First-principles data

Within PBE, orthorhombic BaSrFe4Se6 (Amm2) (spins alternating (100) planes) is found to have a DOS near E$_F$ (about ±0.4 eV) of 0.625 states/eV per atom, a maximum local spin moment of 2.447 μB and a total energy with respect to the ferromagnetically initialised solution of -142.6 meV per Fe atom.

Within PBEsol, orthorhombic Ti$_2$CN (Cmmm) ([001], [100] shear strain component = +3.6%) is found to have a DOS near E$_F$ (about ±0.4 eV) of 0.312 states/eV per atom, a strain energy per atom of 7.533 meV per atom and a tangential stress of 7.058 GPa.

Within GFN1-xTB (tight binding), TaMo3Se8 (P-6m2) (+1.6% biaxial strain in the (0001) plane, other dimensions held) is found to have a DOS near E$_F$ (about ±0.4 eV) of 0.290 states/eV per atom, a strain energy per atom of 5.139 meV per atom and an average in-plane stress (tensile positive) of 2.453 GPa.

Within LDA, Hg2Mn4Se5Te (P3m1) is found to have a DOS near E$_F$ (about ±0.4 eV) of 0.207 states/eV per atom, a spin polarization near the Fermi level of -64.04 % and a maximum local spin moment of 4.614 μB.

Within PBEsol, trigonal S$_2$MoO$_9$ (P$\bar{3}$m1) (remark: doubtful) is found to have a DOS near E$_F$ (about ±0.4 eV) of 0.207 states/eV per atom.

orthorhombic AgInO (Cmme) was studied in PBE (remark: doubtful: the average over energy may be far from the value at the Fermi level itself, and can even change the other way), where its DOS near E$_F$ (about ±0.4 eV) equals 0.130 states/eV per atom.

rhombohedral FeMn$_2$Te$_3$ (R$\bar{3}$c) was studied in r2SCAN+rVV10, where its DOS near E$_F$ (about ±0.4 eV) equals 0.660 states/eV per atom, its spin polarization near the Fermi level equals -24.60 % and its maximum local spin moment equals 3.705 μB.

orthorhombic LiNa$_5$Se$_6$ (Amm2) (at the lattice parameters of Na$_5$LiS$_6$) was studied in PBEsol, where its DOS near E$_F$ (about ±0.4 eV) equals 0.296 states/eV per atom.

Within LDA, tetragonal PtCo$_2$RuSi$_8$ (P4/mmm) is found to have a DOS near E$_F$ (about ±0.4 eV) of 0.309 states/eV per atom.

Within PBEsol, cubic Ga$_3$Y (Pm$\bar{3}$m) is found to have a DOS near E$_F$ (about ±0.4 eV) of 0.367 states/eV per atom.

Within r²SCAN, monoclinic Ge$_5$SnSiC$_5$ (Pm) (uniaxially strained by -0.5% along [010]) is found to have a DOS near E$_F$ (about ±0.4 eV) of 0.125 states/eV per atom.

Within PBE, tetragonal TiNbCuRuAl4 (P-4m2) (+3% uniaxial strain along [100]) is found to have a DOS near E$_F$ (about ±0.4 eV) of 0.650 states/eV per atom, a strain energy per atom of 4.563 meV per atom and a uniaxial stress (+ tensile, − compressive) of 3.341 GPa.

Within r2SCAN+rVV10, monoclinic V$_3$WSeTe$_7$ (Pm) is found to have a DOS near E$_F$ (about ±0.4 eV) of 0.614 states/eV per atom.

hexagonal Nb$_2$TaV$_3$C$_6$ (P$\bar{6}$) ([11$\bar{2}$0], [1$\bar{1}$00] shear strain component = +1.2%) was studied in r²SCAN, where its DOS near E$_F$ (about ±0.4 eV) equals 0.463 states/eV per atom.

Within r²SCAN, Hf3Zr4N7 (C2/m) (+1% biaxial strain in the (100) plane) is found to have a DOS near E$_F$ (about ±0.4 eV) of 0.319 states/eV per atom.

Measurements on Cr2FeS4 (Fd-3m) at ambient pressure find an ordered moment of 3.69 μB (for Fe, 4 K, neutron powder diffraction). cubic Cr$_2$FeS$_4$ (Fd$\bar{3}$m) (at 5 gigapascals) was studied in PBE, where its DOS near E$_F$ (about ±0.4 eV) equals 0.473 states/eV per atom, its spin polarization near the Fermi level equals 80.83 % and its maximum local spin moment equals 2.860 μB.

Within PBE, monoclinic Ag$_8$LuCsSb$_4$ (C2/m) is found to have a DOS near E$_F$ (about ±0.4 eV) of 0.243 states/eV per atom.

Within r2SCAN+SOC, orthorhombic TiWS$_4$ (Imma) (at 15 gigapascals) (remark: doubtful: the average over energy may be far from the value at the Fermi level itself, and can even change the other way) is found to have a DOS near E$_F$ (about ±0.4 eV) of 0.418 states/eV per atom.

trigonal ReMo$_3$S$_6$Se$_2$ (P3m1) ([1$\bar{1}$00], [11$\bar{2}$0] shear strain component = +1.5%) was studied in GFN1-xTB (tight binding), where its DOS near E$_F$ (about ±0.4 eV) equals 0.248 states/eV per atom, its strain energy per atom equals 0.413 meV per atom and its tangential stress equals 0.504 GPa.

trigonal SnSi$_3$C$_2$Ge$_2$ (P3m1) (under biaxial strain of +2% in the (0001) plane, other dimensions fixed) was studied in GFN1-xTB (tight binding), where its DOS near E$_F$ (about ±0.4 eV) equals 0.112 states/eV per atom, its strain energy per atom equals 9.488 meV per atom and its average in-plane stress (tensile positive) equals 4.164 GPa.

Al2NCl (P3m1) (at 4 GPa) was studied in r²SCAN (remark: doubtful), where its DOS near E$_F$ (about ±0.4 eV) equals 0.137 states/eV per atom.

Within PBEsol, Zr3Mo2AlN6 (P3m1) (-1.5% uniaxial strain along [0001]) is found to have a DOS near E$_F$ (about ±0.4 eV) of 0.364 states/eV per atom, a strain energy per atom of 4.278 meV per atom and a uniaxial stress (+ tensile, − compressive) of -8.602 GPa.

hexagonal WC$_2$ (P6$_3$/mmc) was studied in PBEsol, where its DOS near E$_F$ (about ±0.4 eV) equals 0.186 states/eV per atom.

Within PBE+D3(BJ), W3TiS3Se5 (P3m1) is found to have a DOS near E$_F$ (about ±0.4 eV) of 0.177 states/eV per atom.

tetragonal Ga$_2$PdLi (P4/mmm) (33% unlike-species pairs, P4/mmm ordering) was studied in AM05, where its DOS near E$_F$ (about ±0.4 eV) equals 0.285 states/eV per atom.

orthorhombic Cu$_2$LiF$_5$ (Cmcm) (under uniaxial strain of +2.4% in the [001] direction, other dimensions fixed) was studied in PBEsol, where its DOS near E$_F$ (about ±0.4 eV) equals 0.399 states/eV per atom, its spin polarization near the Fermi level equals -81.03 %, its maximum local spin moment equals 0.717 μB, its strain energy per atom equals 2.262 meV per atom and its uniaxial stress (+ tensile, − compressive) equals 2.467 GPa.

Within PBE+D3(BJ), trigonal Hf$_2$S$_2$TeSe (P3m1) (biaxially strained by +1.2% in the (0001) plane) is found to have a DOS near E$_F$ (about ±0.4 eV) of 0.145 states/eV per atom, a strain energy per atom of 2.347 meV per atom and an average in-plane stress (tensile positive) of 1.489 GPa.

trigonal PtVS$_2$Se$_2$ (P$\bar{3}$m1) (biaxially strained by +0.8% in the (0001) plane) was studied in PBE+D3(BJ), where its DOS near E$_F$ (about ±0.4 eV) equals 0.479 states/eV per atom, its spin polarization near the Fermi level equals 68.76 %, its maximum local spin moment equals 1.316 μB, its strain energy per atom equals 0.967 meV per atom and its average in-plane stress (tensile positive) equals 1.057 GPa.

orthorhombic CuLaSrO$_4$ (Cmmm) was studied in PBEsol (remark: doubtful: the average over energy may be far from the value at the Fermi level itself, and can even change the other way), where its DOS near E$_F$ (about ±0.4 eV) equals 0.259 states/eV per atom.

tetragonal Ni$_9$PtFeMn (P4mm) ([110], [001] shear strain component = +3.6%) was studied in PBE, where its DOS near E$_F$ (about ±0.4 eV) equals 1.134 states/eV per atom, its spin polarization near the Fermi level equals -41.22 %, its maximum local spin moment equals 3.369 μB, its strain energy per atom equals 5.838 meV per atom and its tangential stress equals 4.478 GPa.

orthorhombic MnNi (Amm2) (at 15 gigapascals) was studied in rev-vdW-DF2, where its DOS near E$_F$ (about ±0.4 eV) equals 1.313 states/eV per atom and its maximum local spin moment equals 1.561 μB.

monoclinic Pd$_3$Pt$_5$Si$_8$ (Pm) (uniaxially strained by -2% along [001]) was studied in PBEsol, where its DOS near E$_F$ (about ±0.4 eV) equals 0.243 states/eV per atom, its strain energy per atom equals 3.270 meV per atom and its uniaxial stress (+ tensile, − compressive) equals -3.619 GPa.